First-principles data

When tetragonal ordered Mg₀.₅Zn₀.₅Te (I4̄2d, No. 122) (+1% isotropic strain within the (110) plane) is calculated with HSEsol+SOC (remark: without LO-TO splitting), the highest zone-center phonon is 260 cm-1.
We ran PET-MAD-S 1.6 (machine-learned potential) on Cd4GeS5 (I4/mmm) (on the lattice of Cd4SnS5) (remark: without LO-TO splitting) and found that its highest zone-center phonon is 252 cm-1.
In experiments on unstrained CuInS2 (I-42d), the highest zone-centre phonon is 328 cm⁻¹ (infrared spectroscopy). When CuAu-ordered CuInS2 (P-4m2) (+1% biaxial strain in the (100) plane) is calculated with BEEF-vdW (remark: without LO-TO splitting), the highest zone-center phonon is 276 cm-1.
When tetragonal ordered AlSb₀.₅As₀.₅ (P4/mmm, No. 123) (uniaxially strained by +2.4% along [110], zero transverse strain) is calculated with r2SCAN (remark: without LO-TO splitting), the highest zone-center phonon is 276 cm-1.
We ran SevenNet-l3i5 (machine-learned potential) on orthorhombic Nb₂Ru₃Al (Cmmm, No. 65) (remark: doubtful: it relaxed to a cell whose proportions differ from the given one's by over 8%; without LO-TO splitting) and found that its highest zone-center phonon is 285 cm-1.
When BaCuO4 (P-1) is calculated with HSE06 (remark: without LO-TO splitting), the highest zone-center phonon is 1283 cm-1.
We ran PBEsol on hexagonal Ca₃SeC₃ (P6̄m2, No. 187) (-2.25% [0001] uniaxial strain) (remark: without LO-TO splitting) and found that its highest zone-center phonon is 1736 cm-1.
In experiments on KMgF3 (Pm-3m), the highest zone-centre phonon is 456.7 cm⁻¹ (single crystal, infrared reflectivity at room temperature). We ran r2SCAN on parascandolaite (potassium magnesium trifluoride) (remark: without LO-TO splitting) and found that its highest zone-center phonon is 485 cm-1.
We ran HSE06 on trigonal Sr₂CN₂F₂ (P3̄m1, No. 164) (remark: without LO-TO splitting) and found that its highest zone-center phonon is 2152 cm-1.
In experiments on MoSSe (Janus 2H-type monolayer, P3m1), the highest zone-centre phonon is 444 cm⁻¹ (monolayer, 10 K, Raman). When orthorhombic MoSSe (Pmn2₁, No. 31) is calculated with rVV10 (remark: without LO-TO splitting), the highest zone-center phonon is 426 cm-1.
We ran PBEsol on Sn2OFBr (Cmme) (remark: without LO-TO splitting) and found that its highest zone-center phonon is 417 cm-1.
We ran PET-MAD-S 1.6 (machine-learned potential) on rhombohedral ordered Ga₀.₈Al₀.₂P₀.₆Sb₀.₄ (R3m, No. 160) (remark: without LO-TO splitting) and found that its highest zone-center phonon is 446 cm-1.
When tetragonal BaY₂Ag₃ (P4/mmm, No. 123) is calculated with PBEsol (remark: without LO-TO splitting), the highest zone-center phonon is 146 cm-1.
We ran r2SCAN on hexagonal GaBr₂I (P6₃/mmc, No. 194) (remark: without LO-TO splitting) and found that its highest zone-center phonon is 198 cm-1.
We ran HSE06 on tetragonal BaAg₂As₂ (P4/mmm, No. 123) (remark: without LO-TO splitting) and found that its highest zone-center phonon is 151 cm-1.
When orthorhombic ScSbO₄ (Cmmm, No. 65) (+1.6% [010] uniaxial strain) is calculated with PBEsol (remark: without LO-TO splitting), the highest zone-center phonon is 750 cm-1.
We ran PBEsol on rhombohedral Pb₃Sn₂Se₄Te (R3m, No. 160) (+2.25% [0001]/[11̄00] shear strain) (remark: without LO-TO splitting) and found that its highest zone-center phonon is 151 cm-1.
We ran WC on Pd3Zn (Pm-3m) (+0.75% biaxial strain in the (001) plane) (remark: without LO-TO splitting) and found that its highest zone-center phonon is 228 cm-1.
We ran SevenNet-0 (machine-learned potential) on Ba3Sc2Cu2O5Te2 (I4/mmm) (remark: without LO-TO splitting) and found that its highest zone-center phonon is 630 cm-1.
We ran PBEsol on tetragonal ordered Sr₀.₅Ca₀.₅ZnCl₄ (I4̄, No. 82) (+5.4% [001]/[110] shear strain) (remark: without LO-TO splitting) and found that its highest zone-center phonon is 292 cm-1.
When CdS (F-43m) is measured, the highest zone-centre phonon is 246 cm⁻¹ (film, 4.1 nm, 100 K, in situ resonant Raman). We ran r2SCAN+D3(BJ)-ATM on hexagonal cadmium sulphide (-1% [0001] uniaxial strain) (remark: without LO-TO splitting) and found that its highest zone-center phonon is 301 cm-1.
We ran PET-OMat-S+D3(BJ) (machine-learned potential) on stannite-type Cu₂ZnSiTe₄ (+2.4% isotropic strain within the (100) plane) (remark: without LO-TO splitting) and found that its highest zone-center phonon is 346 cm-1.
As measured, unstrained C (diamond, Fd-3m) has a highest zone-centre phonon of 1332 cm⁻¹ (single crystal, Raman). We ran LDA on rhombohedral graphite (C) (R-3m) (+1.12% shear strain between [1-100] and [11-20]) (remark: without LO-TO splitting) and found that its highest zone-center phonon is 1596 cm-1.
We ran PBEsol on Ti₂ZnN MAX phase (uniaxially strained by +2.4% along [11̄00], zero transverse strain) (remark: without LO-TO splitting) and found that its highest zone-center phonon is 626 cm-1.